{"compound": "AgTi2", "space_group": "I4/mmm, tetragonal", "measured": "a = 2.96, c = 11.85 Å (MoSi2 type (C11b), converted to the accepted unit cell)", "method": "revTPSS", "unit-cell edge length a [Å]": 2.915, "unit-cell parameter c [Å]": 11.826}
{"compound": "GeMnP2", "space_group": "I-42d, tetragonal", "method": "RPBE", "m_spin(Mn) [Bohr magnetons]": 3.65}
{"compound": "B2Bi2O7Zn", "space_group": "Pba2, orthorhombic", "method": "vdW-DF-cx", "bulk modulus K [GPa]": 104}
{"compound": "MnB4", "space_group": "P21/c", "method": "rev-vdW-DF2", "magnetic moment [μ_B/atom]": 0.00}
{"compound": "CsTi3Bi5", "space_group": "P6/mmm", "method": "BLYP", "elastic constant C33 [GPa]": 15.2, "elastic constant C44 [GPa]": 3.6, "elastic constant C66 [GPa]": 15.5}
{"compound": "hexagonal close-packed Lu", "method": "MS2", "m_spin(Lu) [Bohr magnetons]": 0.00}
{"compound": "cubic BaO3Ti", "measured": "BaO3Ti (P4mm): formation enthalpy -1659.8 kJ/mol, or -3.4405 eV/atom (298 K)", "method": "r2SCAN0", "E_form [eV atom⁻¹]": -3.45}
{"compound": "Ni2P", "space_group": "P-62m", "measured": "a = 5.864, c = 3.385 Å (Fe2P type, 915 degrees noted beside entry)", "method": "optB86b-vdW", "unit-cell edge length a [Å]": 5.851, "unit-cell parameter c [Å]": 3.350}
{"compound": "eulytite (Bi4O12Si3)", "method": "rVV10", "elastic constant C33 [GPa]": 146, "elastic constant C44 [GPa]": 48.1, "elastic constant C66 [GPa]": 48.1}
{"compound": "filled skutterudite CeFe4P12", "space_group": "Im-3, cubic", "method": "PBEsol", "volume [Å³ per atom]": 13.4}
{"compound": "KO10V4", "space_group": "Cmcm, orthorhombic", "method": "revTPSS", "magnetic moment [μ_B/atom]": 0.07}
{"compound": "cubic diamond (C)", "measured": "C44 578 GPa (single crystal, 300 K)", "method": "MS2", "elastic constant C33 [GPa]": 1125, "elastic constant C44 [GPa]": 598, "elastic constant C66 [GPa]": 598}
{"compound": "KAsSe2", "space_group": "Cc", "system": "on the r2SCAN+rVV10 structure", "method": "LAK", "calculated electronic band gap [eV]": 1.90}
{"compound": "AgZr2", "space_group": "I4/mmm, tetragonal", "method": "HSEsol", "E_form [eV atom⁻¹]": -0.12}
{"compound": "Ba3Se7Th", "space_group": "Imm2, orthorhombic", "method": "AM05", "volume [Å³ per atom]": 31.0}
{"compound": "zinc-blende InSb", "space_group": "F-43m", "measured": "Debye temperature 205 K", "method": "PBE0", "TD [K]": 211}